Calculations on Vac_Al^{0} (site 1 of 2) in InGaAlN3 [Cm] (periodic cell with 24 atoms) with r2SCAN yield a net μ_spin per cell of 3 μB and a maximum local spin moment of 0.639 μB.
Calculations on O_i^{0} in B4 magnesia (periodic cell with 36 atoms) with PBEsol yield a maximum host-atom displacement Δr_max of 0.716 Å.
Calculations on the (11-20) palladium monoselenide surface [P63/mmc] (film 7.6 angstroms in thickness) with PET-MAD-S 1.6 (machine-learned potential) yield an E_surf of 0.51 J/m2.
With HSEsol, we obtain for ilmenite-type MnNiO3 [R-3] a calculated largest Eg near the Fermi energy of 3.115 eV, a calculated E_gap (HOMO-LUMO) of 3.115 eV and a maximum local spin moment of 2.568 μB. Experiment gives it an ordered moment of 2.2 μB (for Mn, neutron diffraction). Experiment gives MnNiO3 (rhombohedral, R-3) a band gap of 2.2 eV (nanostructure, UV-visible absorption).